inverse Heusler Fe2RuSi was studied in DFT-r2SCAN, where its Js equals 1.27 T and its spin polarization ratio at the Fermi level equals -44 %. Experiment gives Fe2RuSi (Fm-3m) a saturation moment per atom of 1.218 μB (saturation magnetization at 5 K). CsLaTe2 in R-3m was studied in r²SCAN+rVV10 shifted to the HSE06 gap, where its no(589 nm) equals 2.72 and its refractive index nc at 589 nm equals 2.53. Within DFT-r2SCAN, Ge1 Mo1 Ti1 in #62 is found to have a N_3d(EF) of Ti in states/(eV·Ti atom) of 0.71, a N_4d(EF) of Mo in states/(eV·Mo atom) of 0.52, a N_4s(EF) of Ge in states/(eV·Ge atom) of 0.007 and a N_4p(EF) of Ge in states/(eV·Ge atom) of 0.074. Er3 P6 Pd20 in #225 was studied in DFT-r2SCAN, where its optical reflectivity R at 450 nm equals 41 %, its optical reflectivity R at 550 nm equals 46 %, its optical reflectivity R at 633 nm equals 51 % and its optical reflectivity R at 650 nm equals 52 %. Ce1 Cs1 F6 in #84 was studied in DFT-r2SCAN, where its electron effective mass equals 9.20 m_0. BaLaMg6 in Amm2 was studied in DFT-r2SCAN, where its bare conduction-electron plasma energy Ep equals 2.54 eV, its minimum unscreened ħω_p over polarizations equals 2.18 eV, its lowest plasmon excitation energy equals 9.84 eV, its localised surface plasmon Q factor (−ε1/ε2) for 633 nm light equals 0.79, its solar absorptance αs (opaque) equals 35 % and its light transmittance τv of a 10 nm layer equals 36 %. Cd1 F8 Hg2 Pb1 in #119 was studied in DFT-r2SCAN, where its electron effective mass equals 1.90 m_0. Ca2Pd2Cu4P5 in I4/mmm was studied in DFT-r2SCAN, where its CIELAB lightness L* equals 67, its a* coordinate in CIELAB color space equals -3, its CIELAB b* (+ yellow, − blue) equals -4 and its chroma C* equals 5. Ba1 Mo3 Se3 in #176 was studied in DFT-r2SCAN, where its N_5d(EF) of Ba in states/(eV·Ba atom) equals 0.36, its N_4d(EF) of Mo in states/(eV·Mo atom) equals 0.59 and its N_4p(EF) of Se in states/(eV·Se atom) equals 0.037. C7H7NO5U in P-1 was studied in r²SCAN+rVV10, where its energy above the hull (EAH) equals 173 meV per atom, its cohesive energy of the solid equals 5.40 eV atom⁻¹, its ρ_calc equals 3.27 g/cc and its heat of formation with spin-orbit effects included equals -0.861 eV atom⁻¹. N1 Ta1 Ti3 in #12 was studied in DFT-r2SCAN, where its density of electronic states at εF equals 0.62 per eV per atom. B1 Se2 in #14 was studied in r²SCAN + spin-orbit coupling, where its SOC-induced valence-band spin splitting equals 0.00 meV, its linear-in-k valence-band spin-splitting parameter equals 0.00 eV Å, its conduction-band spin splitting Δc equals 0.00 meV and its SOC-induced spin-splitting parameter α (conduction band) equals 0.00 eV Å.